DFT results

At the rev-vdW-DF2 level, Ge2 H2 O3 (R-3) shows a CBM effective mass of 1.05 m_e. According to DFT-PBEsol, Hg6 Mg2 S5 Se3 (P3m1) (under biaxial strain of -1.2% in the (11-20) plane) has a strain energy of 1.588 meV atom⁻¹ and a half-trace of the in-plane stress tensor (compression negative) of -0.795 GPa. At the DFT-PBEsol level, Au2 V1 (Cmcm) (under biaxial strain of -1.5% in the (001) plane) shows a lattice parameter a of 8.291 Å, a cell length b of 4.707 Å, a unit-cell parameter c of 4.819 Å, a density ρ of 15.71 g/cc, a nearest-neighbor distance averaged over all atoms of 2.706 Å and a minimum first-shell coordination distance d_min of V of 2.706 Å. Experiment gives Au2 V1 (Cmcm) a = 8.482, b = 4.81, c = 4.684 Å (diffraction, on the paper's own axes). According to DFT-PBEsol, As4 Ge1 S8 (F-43m) (pressurized to 4.5 GPa) has a mean atomic volume of 20.2 Å3/atom. According to DFT-PBEsol, Ta3Ni (Pm-3n) (on the lattice of Ta3Pd) has a largest single-site spin moment (m_max) of 0.000 μB, a Poisson's ratio νH in the Hill approximation of 0.280, a longitudinal wave speed cL in a polycrystal of 4.419 km/s, a vt (polycrystal) of 2.441 km/s and a θD^el of 315.4 K. At the B1WC level, Ge3 N4 O2 Si1 (P1) (under biaxial strain of +4.5% in the (001) plane) shows a computed energy gap of 4.12 eV. According to PET-MAD-S 1.6 (machine-learned potential), C3 Ge5 Si7 Ta1 (R3m) has a Voigt–Reuss–Hill shear modulus of 54.40 GPa, a Hill-averaged Young's modulus of 140.1 GPa, an elastic tensor component C11 of 175.4 GPa, an elastic tensor component C12 of 63.89 GPa, an elastic tensor component C13 of 69.60 GPa and an elastic tensor component C33 of 241.5 GPa. According to DFT-r2SCAN, Ca1 Cu1 O2 (Cmmm) has an E_form of -1.93 eV atom⁻¹.